| formula | space group | case | method | result | lab value |
|---|---|---|---|---|---|
| sinoite (Si$_{2}$N$_{2}$O) | - | - | r²SCAN | hole effective mass (harmonic mean over directions) 2.385 m_0 | - |
| AlSiO3 | P-31m | - | PBEsol | hole effective mass (harmonic mean over directions) 0.819 m_0 | - |
| wurtzite ZnS | - | shear strain of +3.6% between the [1$\bar{1}$00] and [11$\bar{2}$0] directions | LDA | hole effective mass (harmonic mean over directions) 0.439 m_0; strain energy per atom 2.720 meV atom⁻¹; shear stress component 1.312 GPa | unstrained ZnS (P63mc): hole mass 1.4 m_e (along c, top) |
| hexagonal Be$_{3}$N$_{2}$ | - | +3% equibiaxial strain in (0001), other strain components zero | optB88-vdW | hole effective mass (harmonic mean over directions) 0.796 m_0; strain energy per atom 21.01 meV atom⁻¹; average in-plane stress (tensile positive) 15.47 GPa | - |